Calculated properties

Formula & Symmetry & Functional & Volume per atom [A^3/atom] & measured \\
\hline
Pb3Sn2S5 & C2/m & r²SCAN & 25.8 & - \\
CaZn3O4 & Amm2 & rigid-ion Morse (force field) & 13.8 & - \\
Mg2CdHg3S6 & Cm & PET-OMAD-S (machine-learned potential) & 24.2 & - \\
Ti2ZrSe4Te2 & C2/m & rev-vdW-DF2 & 25.2 & - \\
Sr2ZrSnO6 & I4/m & GGA-PBE & 14.0 & - \\
ordered PtAl1.5Ga0.5 & Pn-3m & GGA-PBEsol & 17.1 & - \\
Tm4CdHgS8 & F-43m & LDA & 23.3 & - \\
SnSi2Ge3 & Pmn2_1 & GGA-PBE & 24.4 & - \\
ordered In0.75Al0.25P & Pmm2 & MACE-MPA-0 (machine-learned potential) & 25.0 & - \\
Li2Pd2PtSN8 & C2/m & r²SCAN & 10.6 & - \\
ordered Si0.5Sn0.25Ge0.25 & Cm & SevenNet-l3i5 (machine-learned potential) & 25.0 & - \\
NaBiO2 & P2_1/m & SevenNet-0 (machine-learned potential) & 17.6 & NaBiO2 (C2/c): volume 15.60 Å³/atom (diffraction) \\